Calculated properties

formula, space group, case, experiment, theory, remark, result
Cs2Pb2F3Br3, Pmm2, -, -, LDA, -, calculated Eg 2.70 eV
Ge3Hf3N8, Imm2, -, -, PBE, -, volumetric mass density 8.394 g cm⁻³; average nearest-neighbor distance 1.982 Å; a-axis lattice constant 6.002 Å; b-axis length 6.275 Å; cell parameter along the c axis 9.091 Å; mean distance between the Hf site and its first-shell neighbors 2.149 Å
Mn2PtPd2Ni3, Pmm2, -, -, PET-OMat-S (machine-learned potential), -, bulk modulus B0 154 GPa
HfReS2Se2, -, "sheet, on the lattice of MoReS2Se2", -, PBE, doubtful, work function φ 5.58 eV
Ge2Bi2Te5, Cm, ε_biax = +1% in the (010) plane, -, optB88-vdW, -, atomic volume 35.4 A^3/atom
CoPtNi2Si4, P21/m, +0.8% biaxial strain in the (001) plane, -, PBE, -, distance from cobalt to the furthest atom in its first coordination sphere 2.821 Å; out-of-plane strain ε⊥ for the (001) orientation -0.704 %
K3Fe2NiF9, P4/mmm, -, -, PBE+U, -, "calculated band gap on the k-point mesh, which may exceed the true gap (0 if below 0.1 eV) 2.52 eV"
ZrTi2PtSi4, Pm, ε_biax = -1.5% in the (001) plane, -, PBEsol, -, atomic volume 15.4 A^3/atom
Gd2GaAlO6, Cm, -, -, PBEsol, -, maximum atom-resolved spin moment 6.778 Bohr magnetons
TiSi3O8, C2/m, -, -, r²SCAN, -, static εr 22.9
Mg2SnTe3, Immm, -, -, MACE-MPA-0+D3(BJ) (machine-learned potential), -, formation energy -0.64 eV atom⁻¹
ordered Cd0.5Hg0.5S, P-4m2, -, -, Stillinger-Weber (force field), without LO-TO splitting, top zone-centre optical mode 368 cm⁻¹
FeSi, F-43m, -, "FeSi (phase not stated): saturation moment per atom = 0.1 μB (5 K, disordered alloy, per Fe atom, magnetisation measurements)", PBEsol, -, net magnetic moment μ 0.51 μB/atom
fcc aluminum, -, -, volume = 16.60 Å³/atom (diffraction), revPBE, -, atomic volume 16.7 A^3/atom
CuBiF4, R-3m, at a pressure of 7.5 GPa, -, r²SCAN, doubtful, reciprocal of the direction-averaged inverse hole effective mass 5.724 m0
Mg2InVO6, Cc, ε_biax = +1% in the (001) plane, -, PET-OMAD-S (machine-learned potential), -, atomic volume 12.0 A^3/atom
RhAuSn2, P-3m1, -, -, PBE, without LO-TO splitting, top zone-centre optical mode 194 cm⁻¹
ScTaO4 (scandium tantalate), P-4m2, -, -, MACE-MPA-0 (machine-learned potential), without LO-TO splitting, top zone-centre optical mode 647 cm⁻¹
ScGaO3, C2/m, -1.2% biaxial strain in the (010) plane, -, PET-OMat-S (machine-learned potential), -, E_strain 3.046 meV atom⁻¹; mean in-plane normal stress in the tension-positive convention -3.366 GPa
MoSSe, P-3m1, ε_biax = -1.5% in the (0001) plane, -, GFN1-xTB (tight binding), doubtful: it relaxed to a cell whose proportions differ from the given one's by over 8%, atomic volume 18.6 A^3/atom
ZnO (zinc oxide), P63/mmc, -, ZnO (P63mc): formation enthalpy = -349 kJ/mol (298 K), r²SCAN, doubtful: it includes the strain energy of another functional's geometry, formation energy -1.37 eV atom⁻¹
Mn3Sn, P63/mmc, -, -, PBEsol, doubtful, N(E) within ~0.2 eV of EF 0.959 states/eV per atom; spin polarization near EF 17.29 %
PbCdSeTe, R3m, uniaxial [0001] strain of +0.8%, -, PET-OMat-S (machine-learned potential), -, wavenumber of the lowest-lying optical phonon at the Brillouin zone centre (negative if imaginary) 43.04 cm⁻¹
MgSnSb2, R3m, -, -, r²SCAN, -, formation energy -0.16 eV atom⁻¹